Computed values

Al5P3As2 [Imm2]; GFN1-xTB (tight binding) (remark: without LO-TO splitting); top optical phonon: 415 cm-1
Ti2GeC [R3m]; r²SCAN-L; volume: 13.4 Å³/atom
Hf4CN3 [P4/mmm]; MACE-MPA-0 (machine-learned potential); energy of formation: -1.66 eV/atom
zinc-blende ZnS, under biaxial strain of +1% in the (110) plane; evGW0@r²SCAN; calculated smallest direct gap: 3.632 eV; vs observed: unstrained ZnS (zincblende, F-43m): band gap = 3.8 eV (direct)
MgAgScTe3 [Cm]; DFT (PBEsol); energy of formation: -0.65 eV/atom
NaTl-type lithium aluminide, +2.25% biaxial strain parallel to (110), zero out-of-plane strain; DFT (PBEsol); calculated band gap: 0.00 eV; vs observed: unstrained LiAl (NaTl type, Fd-3m): band gap = 0 eV (metallic, no gap)
SrRhAl4Si2 [P4/mmm]; DFT (PBEsol); elastic constant C33: 162.7 GPa; elastic constant C44: 63.47 GPa; Poisson's ratio (Hill average): 0.248; longitudinal speed of sound in a polycrystal: 6.488 km/s; transverse speed of sound in a polycrystal: 3.754 km/s; elastic Debye temperature: 472.2 K
HfWGe2Si2 [P4mm]; PET-OMAD-S (machine-learned potential) (remark: without LO-TO splitting); top optical phonon: 352 cm-1
CrCu2Pd [P4/mmm], using the CrPt2Pd cell parameters; HSE06 hybrid DFT; lowest optical phonon at the zone centre (negative if imaginary): 117.6 cm⁻¹
Cd4MgSe5 [I-4m2]; HSE06 hybrid DFT; calculated band gap: 1.84 eV
HfZrMo2 [P4/mmm], using the HfTaMo2 cell parameters; HISS+SOC; calculated band gap: 0.00 eV
L10 iron platinum; DFT (PBEsol); density of states within about 0.2 eV of the Fermi level: 0.638 states/eV per atom; mean Fermi velocity: 5.186 10⁵ m/s; spin polarisation near the Fermi level: -34.65 %; largest spin moment on one atom: 2.890 μB; vs observed: ordered moment = 2.8 μB (for Fe, by neutron diffraction, on a bulk sample)